First-principles data

Task: estimate the r²SCAN result for chalcopyrite magnesium germanium phosphide.
Answer: atomic volume 22.0 Å³/atom

Task: estimate the r²SCAN result for La4Y3AlO12 in P-1 (+2.4% biaxial strain in the (100) plane).
Answer: atomic volume 14.6 Å³/atom

Task: estimate the GGA-PBEsol result for potassium hexafluorophosphate (KPF6) in R-3.
Answer: atomic volume 13.6 Å³/atom
Measurements on KPF6 (Pa-3) find a volume of 14.32 Å³/atom (diffraction).

Q: What does r²SCAN give for Zr3O in R-3c?
A: The atomic volume is 18.0 Å³/atom.
Experiment gives it a volume of 17.83 Å³/atom (diffraction).

Q: What does r²SCAN give for In2Ga2As3Sb in Cm?
A: The atomic volume is 27.2 Å³/atom.

Q: What does rev-vdW-DF2 give for GaSCl in Amm2 (+1.5% biaxial strain in the (001) plane)?
A: The atomic volume is 26.7 Å³/atom.

Task: estimate the GGA-PBEsol result for zircon-type lutetium orthovanadate (+1.5% biaxial strain in the (001) plane).
Answer: atomic volume 13.0 Å³/atom
Measurements on unstrained LuVO4 (I41/amd) find a volume of 12.80 Å³/atom (298 K, diffraction).

Task: estimate the OFR2 result for MgY2Ag in Amm2.
Answer: atomic volume 25.4 Å³/atom